Computed values

According to r²SCAN+D4, AsCsK2O4 in I-42m (at a pressure of 5 GPa) has a static ε_r of 7.6. At the PBEsol+DMFT level, As2BaMn2O in P4/mmm shows a max. long-lived d moment (PM state) of 3.678 μB and a largest instantaneous d-shell magnetic moment of 3.839 μB. At the PBEsol+DMFT level, C54-Si2Ti shows a max. long-lived d moment (PM state) of 0.073 μB, a largest instantaneous d-shell magnetic moment of 1.638 μB and a mass enhancement m*/m of 1.095. According to LAK, Cd2SeTe2Zn in I-4m2 has a m_e* of 0.10 mₑ. At the MS1 level, GaNaO4Si in I-4 shows a m_e* of 0.46 mₑ. At the r2SCAN level, HgMg2Te4Zn in Pmm2 shows an E_form of -0.70 eV atom⁻¹. At the r2SCAN level, La6LuO2Sc in Fm-3m shows a lowest optical phonon frequency at Γ (imaginary shown as negative) of 42.96 cm⁻¹. According to HSE06, IrPdTi4 in P4/mmm (remark: without LO-TO splitting) has a highest optical phonon frequency at Γ of 354 cm⁻¹. According to r2SCAN, Al3In2N3P2 in R3m (cell parameters taken from Ga2Al3N3P2) (remark: without LO-TO splitting) has a highest optical phonon frequency at Γ of 815 cm⁻¹. At the LMBJ level, Al3GaO6 in Pc (+2% [010] uniaxial strain, lateral dimensions fixed) shows a computed smallest valence-to-conduction band gap at the same k-point of 6.402 eV. Experimentally, Al3GaO6 (alloy, R-3c) has a band gap of 7.88 eV (film, XPS energy-loss onset). According to RPA@r²SCAN, MgTi2W in P4/mmm has an E_form of 0.09 eV atom⁻¹. According to rVV10, Ga2Ge2STe in P2/m has an isotropic shear modulus μ (Hill approximation) of 15.18 GPa, a modulus of elasticity (Hill average) of 39.80 GPa, a Γ-point frequency of the computational cell's topmost phonon branch of 283.7 cm⁻¹, a formation energy referenced to the R-3m phases of GaGeTe and GaGeS of 0.908 meV atom⁻¹ and a VRH Poisson's ratio of 0.311. According to MACE-MPA-0 (machine-learned potential), In2N4ScY in R-3m has a lowest optical phonon frequency at Γ (imaginary shown as negative) of 67.38 cm⁻¹. At the DD-RSH-CAM level, KLiO in Cmce (+0.75% [100]/[010] shear strain) shows a computed smallest valence-to-conduction band gap at the same k-point of 6.243 eV. According to r²SCAN+rVV10, 3R graphite (C) has a lowest optical phonon frequency at Γ (imaginary shown as negative) of 876.9 cm⁻¹. According to PET-OMat-S (machine-learned potential), VW2 in P-3m1 has a volume per atom of 15.3 Å³/atom. According to MACE-MPA-0 (machine-learned potential), As4Cd2SiSn in I-42m (+2.4% axial strain in the [100] direction) has a volume per atom of 27.3 Å³/atom. At the PBEsol+DMFT level, FeSi-type RuSi in P213 shows a max. long-lived d moment (PM state) of 0.060 μB and a largest instantaneous d-shell magnetic moment of 1.419 μB. According to r²SCAN-L, ClCsO6Ti in P312 ((0001)-plane biaxial strain: +2.4%, cell clamped out of plane) has a strain energy of 11.41 meV atom⁻¹ and an average in-plane stress (tensile positive) of 5.227 GPa. According to AM05, MgPd2ScY in I-4m2 has a computed energy gap of 0.00 eV. According to r²SCAN+rVV10, InPbTe in R-3m (on the lattice of InGeTe) (remark: without LO-TO splitting) has a highest optical phonon frequency at Γ of 210 cm⁻¹. According to vdW-DF2, NbRh2Zn in P4/mmm has an elastic stiffness c13 of 131.9 GPa, an elastic stiffness c33 of 167.7 GPa, an elastic stiffness c44 of 66.71 GPa, a VRH Poisson's ratio of 0.367, a longitudinal sound velocity v_l (polycrystalline) of 4.644 km s⁻¹ and a shear sound speed (polycrystalline) of 2.127 km s⁻¹. At the BLYP level, Cd5Se4Te4Zn3 in R3m (remark: doubtful: it includes the strain energy of another functional's geometry) shows an E_form of -0.53 eV atom⁻¹. At the r2SCAN level, Al8CuTi2 in P4/mmm shows an E_form of -0.31 eV atom⁻¹.